Calculated properties

Formula  Space group  System  measured  Functional  Remark  Calculated band-gap energy [eV]
Ni$_{3}$PtFe  #8  -  -  WC  -  0.00
HgCa  -  (110)-oriented film, about 10 Å thick, with Zn for the outermost Hg  -  PBEsol+D3  -  0.00
TaV2N  C2/m  (001) surface, 11.3 Å film  -  HLE17  doubtful  0.00
Cu$_{8}$AuNi$_{2}$  #12  (001) surface plane, 11.0 Å film  -  DFT-PBEsol  -  0.00
Ti$_{4}$TaC$_{5}$  #87  (001) surface plane, 4.3 Å film  -  DFT-PBEsol  -  0.00
Sn$_{6}$Au$_{2}$Pd  #12  -  -  DFT-PBEsol  -  0.00
C$_{2}$N$_{2}$H$_{5}$Cl  #36  2D form, 3 layers  -  rSCAN  -  3.88
PtSnZrSe$_{6}$  #8  -  -  r2SCANh  -  1.35
Zn$_{2}$CuY$_{3}$  #123  (101) surface plane, 9.9 Å film  -  hybrid DFT (HSE06)  -  0.00
V$_{2}$TaNa$_{9}$Te$_{12}$  #156  -  -  DFT (LDA)  -  0.22
SnLaO  #129  (100) surface plane, 6.1 Å film  -  DFT (LDA)  -  0.00
LiRbCl$_{2}$  #63  (100) surface plane, 10.2 Å film  -  DFT (r2SCAN)  -  5.44
Al$_{4}$Y$_{5}$La  #123  (101) surface plane, 10.5 Å film  -  optB88-vdW  -  0.00
HfCuSiAs  P4/nmm  (100) surface, 3.6 Å film  -  hybrid DFT (HSE06)  -  0.00
AlCu$_{2}$Ba  #59  (010) surface plane, 10.4 Å film  -  TM  -  0.00
AlRh$_{2}$Ti  #139  (100) surface plane, 8.2 Å film  -  hybrid DFT (HSE06)  -  0.00
ZnPbSeTe  #10  -  -  DFT-PBEsol  -  0.00
Pt$_{2}$Rh$_{3}$Ir$_{2}$  #12  -  -  hybrid DFT (HSE06)  -  0.00
calcium pyrotantalate  #12  (110) surface plane, 10.9 Å film  -  HSE12+SOC  -  6.11
Zr2VSi2  P4/mbm  (100) surface, 9.9 Å film  -  SOGGA  -  0.00
HgNa$_{2}$F$_{4}$  #12  (010) surface plane, 6.8 Å film  -  DFT-PBEsol  -  2.56
Cu$_{4}$Ni$_{3}$Co  #42  -  -  DFT (r2SCAN)  -  0.00
copper diselenide  #194  (11-20) surface plane, 9.5 Å film  bulk CuSe2 (Pa-3): band gap = 0 eV (a metal, no gap)  hybrid DFT (HSE06)  -  0.00
CsKH2Br4  I422  -  -  HSE12s  -  5.57